Computed values

compound  symmetry  system  theory  remark  result  lab value
AsCoRu  F-43m  -  rSCAN  -  density of states within about 0.2 eV of the Fermi energy 1.223 states/eV per atom; average Fermi velocity 3.683 10⁵ m/s; spin polarisation in the vicinity of the Fermi level -51.16 %; maximum spin magnetic moment on a single atom 0.631 μ_B  -
Pt2Ni3  I4/mmm  -  rev-vdW-DF2+SOC  -  density of states within about 0.2 eV of the Fermi energy 1.614 states/eV per atom; maximum spin magnetic moment on a single atom 0.611 μ_B; maximum absolute local orbital moment 0.051 μ_B  -
Ag$_4$In$_3$Y$_2$  P-3m1  -  HSE06  -  density of states within about 0.2 eV of the Fermi energy 0.253 states/eV per atom  -
full-Heusler Co$_2$GeMn  -  -  r2SCAN  -  density of states within about 0.2 eV of the Fermi energy 0.324 states/eV per atom; average Fermi velocity 5.299 10⁵ m/s; spin polarisation in the vicinity of the Fermi level 78.74 %; maximum spin magnetic moment on a single atom 3.243 μ_B; orbital part of the moment on the most strongly magnetic element 0.012 μ_B  ordered moment 3.25 μB (for Mn, XMCD)
Au$_5$Sn  R32  -4.5% biaxial strain in the (11-20) plane, other dimensions held  PBEsol  -  density of states within about 0.2 eV of the Fermi energy 0.258 states/eV per atom; ⟨σ$_∥$⟩ (tension positive) -19.07 GPa  -
rock-salt TaC  Fm-3m  -  rSCAN  -  density of states within about 0.2 eV of the Fermi energy 0.295 states/eV per atom; average Fermi velocity 10.20 10⁵ m/s  -
Ce$_2$Ir$_3$PdSi$_4$  P-4m2  at 2.5 GPa  r2SCAN  doubtful: the average over energy may be far from the value at the Fermi level itself, and can even change the other way  density of states within about 0.2 eV of the Fermi energy 0.777 states/eV per atom  -
FeNiSe  P-3m1  -  SOGGA  -  density of states within about 0.2 eV of the Fermi energy 0.743 states/eV per atom; spin polarisation in the vicinity of the Fermi level -10.36 %; maximum spin magnetic moment on a single atom 2.598 μ_B  -